DFT results

- Mg4S2SeTe (P3m1), -1% biaxial strain in the (0001) plane: PBEsol (remark: doubtful) one-third of the trace of the high-frequency dielectric tensor 4.781, orientationally averaged refractive index in the long-wavelength limit 2.187
- Sr₂GaSiP (P2₁/m): PET-OMat-S (machine-learned potential) E_form -0.6 eV per atom
- NbSn (I4/mmm), +1.6% uniaxial strain along [001], other dimensions held: OFR2 DOS within ~0.2 eV of EF 0.742 states/eV per atom, average band velocity magnitude at EF 3.455 10⁵ m/s
- HfTa₂SiC₃ (R3m): RPA@r2SCAN E_form -0.4 eV per atom
- NaHCl₂ (Pnnm), ε_[010] = +4.5%, uniaxial: LDA calculated E_gap 5.1 eV
- Ge₂Sn₂TeSSe₂ (Cm), pressurized to 1 GPa: HSE06 calculated E_gap 0.6 eV
- Ni7AuSn8 (P-3m1): PBEsol DOS within ~0.4 eV of EF 0.475 states/eV per atom, GH 50.59 GPa, Young's modulus (Voigt–Reuss–Hill average) 133.6 GPa, C11 170.5 GPa, C12 109.1 GPa, C13 86.46 GPa
- strontium orthovanadate (R3̄m), ε_[11̄00] = -0.75%, uniaxial: r2SCAN lattice parameter a 5.590 Å, c 20.20 Å, mass per unit volume 4.468 g/cc, average nearest-neighbour interatomic distance 1.888 Å, shortest O–neighbor distance in the first coordination shell 1.699 Å, maximum first-shell O–neighbour separation r_max 1.717 Å; vs experiment: unstrained Sr3V2O8 (R-3m): a = 5.62, c = 20.113 Å (powder, 295 K, X-ray diffraction)
- Sr3PbH2 (Cmcm), on the lattice of Ca3PbH2: HSE06 incompressibility 58 GPa
- MgCo₃V₄O₁₂ (Im3̄): r2SCAN magnetic moment per atom 0.7 μB per atom
- VClBr3 (Pmn21), at 1.5 GPa: LDA DOS within ~0.2 eV of EF 0.895 states/eV per atom, degree of spin polarisation around EF 100 %, largest atomic spin magnetic moment 1.045 Bohr magnetons
- Ti₈Ru₃Cu₅ (P4mm): HSE06 E_form -0.2 eV per atom
- Nb₂TaMo₆ (C2/m), ε_[100] = -1.5%, uniaxial: AM05 DOS within ~0.2 eV of EF 0.503 states/eV per atom
- Cs2KMoCl6 (Fm-3m): HSE06 magnetic moment per atom 0.3 μB per atom
- Zr₂Nb₂Cr₆CoNi (P2/m): SCAN+rVV10 DOS within ~0.4 eV of EF 1.204 states/eV per atom
- NiIn₂O₄ (Fd3̄m), AFM, alternating (001) planes: PBEsol V/N 13 Å3/atom
- KReBr6 (R-3), -3% biaxial strain in the (0001) plane, other dimensions held: r2SCAN DOS within ~0.2 eV of EF 0.492 states/eV per atom, degree of spin polarisation around EF 99.99 %, largest atomic spin magnetic moment 1.797 Bohr magnetons, strain-induced change in total energy 6.961 meV atom⁻¹, mean biaxial stress (tension positive) -1.163 GPa
- Hf₆SnBi₂ (P6̄2m), ε_[0001] = -3%, uniaxial: HSE06 calculated E_gap 0.0 eV
- technetium hexafluoride (R3̄), pressurized to 1 GPa: r2SCAN+D3(BJ) lattice parameter a 4.816 Å, c 13.26 Å, mass per unit volume 3.963 g/cc, average nearest-neighbour interatomic distance 1.824 Å, shortest Tc–neighbor distance in the first coordination shell 1.824 Å, maximum first-shell Tc–neighbour separation r_max 1.824 Å; vs experiment: TcF6 (Im-3m) at ambient pressure: density 3 g/cm³
- Ca₂AlNbO₆ (Fm3̄m): vdW-DF2 E_form -3.4 eV per atom
- WMnFeAl (F4̄3m): r2SCAN Poisson's ratio (Voigt–Reuss–Hill average) 0.243, longitudinal acoustic velocity (polycrystalline average) 6.694 km s⁻¹, S-wave velocity of the polycrystalline material 3.898 km s⁻¹, Debye temperature derived from elastic moduli 557.4 K
- ordered In₀.₇₅Ga₀.₂₅As (I4/mmm), pressurized to 1 GPa: PET-OMat-S (machine-learned potential) V/N 22 Å3/atom
- Cs₂Ag₂HfSe₄ (C222): PBEsol (remark: without LO-TO splitting) highest optical phonon frequency at Γ 240 1/cm
- ZnHfNbC (P2/m): r2SCAN V/N 15 Å3/atom
- Mg₂Hg₂S₃Te (R3m): HSE06 lattice parameter a 4.230 Å, c 41.55 Å, mass per unit volume 5.211 g/cc, average nearest-neighbour interatomic distance 2.545 Å
- Ag₂ZnSiO₄ (Pc), +1.6% equibiaxial strain in (001), other strain components zero: PBEsol (remark: doubtful) reciprocal of the direction-averaged inverse hole effective mass 3.374 m0
- MnFeCoNi (I4̄m2): MACE-MPA-0 (machine-learned potential) C44 124.3 GPa, Poisson's ratio (Voigt–Reuss–Hill average) 0.253, longitudinal acoustic velocity (polycrystalline average) 5.260 km s⁻¹, S-wave velocity of the polycrystalline material 3.025 km s⁻¹, Debye temperature derived from elastic moduli 443.5 K; vs experiment: MnFeCoNi (Fm-3m): Poisson's ratio 0.22 (polycrystal)
- sodium oxide (Fd3̄m), -1% (111) biaxial strain: HSE06 lattice parameter a 9.899 Å, mass per unit volume 0.849 g/cc, average nearest-neighbour interatomic distance 2.143 Å, shortest O–neighbor distance in the first coordination shell 2.142 Å, maximum first-shell O–neighbour separation r_max 2.147 Å, lattice strain Δd/d0 of the (111) planes 1.171 %; vs experiment: unstrained Na2O (Fm-3m): density 2.36 g/cm³
- Cu₄AlGa₂BS₈ (C2), -1.5% equibiaxial strain in (001), other strain components zero: PBEsol mean biaxial stress (tension positive) -3.601 GPa
- CsRbMgFeH6 (P3m1): LMBJ electron effective mass 2.59 m0
- SrCuF₄ (Cmcm): PET-OMat-S (machine-learned potential) (remark: without LO-TO splitting) highest optical phonon frequency at Γ 486 1/cm
- C₇H₆N₄Se₃ (P1̄): LDA electron effective mass 1.62 m0